Calculated properties

MACE-MPA-0 (machine-learned potential) predicts that Hf3V2N5 (R-3m) (+3% uniaxial strain along [0001]) has a volume per atom of 10.6 Å³ per atom.
DFT (PBEsol) gives PbBrI (F-43m) (at 4 GPa) a volume per atom of 32.5 Å³ per atom.
PET-OMat-S (machine-learned potential) gives ordered Sn0.5Ge2.5N4 (Pm, #6) (+1.2% biaxial strain in the (001) plane) a volume per atom of 13.6 Å³ per atom.
MACE-MPA-0 (machine-learned potential) predicts that ScBa2BiO6 (P4/mmm, #123) (P4/mmm order with 67% unlike pairs) has a volume per atom of 15.4 Å³ per atom.
PET-MAD-S 1.6 (machine-learned potential) gives CdS (P6_3mc, #186) a volume per atom of 25.4 Å³ per atom. When CdS (F-43m) is measured, the volume is 24.81 Å³/atom (diffraction).
EAM (force field) predicts that Fe2PtNi9 (P4/mmm, #123) has a volume per atom of 11.2 Å³ per atom.
PET-OMat-S (machine-learned potential) gives Ge3C (Cm) a volume per atom of 17.5 Å³ per atom.
SevenNet-l3i5 (machine-learned potential) gives ilmenite-type MnSnO3 (R-3) (-1.5% biaxial strain in the (0001) plane) a volume per atom of 12.4 Å³ per atom. Experimentally, unstrained MnSnO3 (R-3) has a volume of 12.02 Å³/atom (diffraction).
DFT (PBEsol) predicts that Au3NiSn4 (P-3m1, #164) has a volume per atom of 20.8 Å³ per atom.
DFT (PBEsol) gives ordered WSi0.5Ge0.5 (C2/m, #12) (remark: doubtful: it relaxed to a cell whose proportions differ from the given one's by over 8%) a volume per atom of 14.8 Å³ per atom.
r2SCAN+rVV10 gives TiNbVN3 (Imm2, #44) (+3% uniaxial strain along [100]) (remark: doubtful) a volume per atom of 9.9 Å³ per atom.
SevenNet-l3i5 (machine-learned potential) gives InAlAsBi (R3m, #160) a volume per atom of 31.9 Å³ per atom.
DFT (PBEsol) gives Mg2ZnP2 (I4/mmm) a volume per atom of 20.7 Å³ per atom.
DFT (PBEsol) gives Li2H2SeO5 (P21) a volume per atom of 11.2 Å³ per atom. In the lab, Li2H2SeO5 (P21) shows a volume of 11.30 Å³/atom (293 K, diffraction).
DFT (PBEsol) predicts that Hf2Zr5CN6 (Cm, #8) (-2.4% biaxial strain in the (001) plane) has a volume per atom of 11.5 Å³ per atom.
DFT (PBE) predicts that gamma-Sn3N4 has a volume per atom of 13.6 Å³ per atom.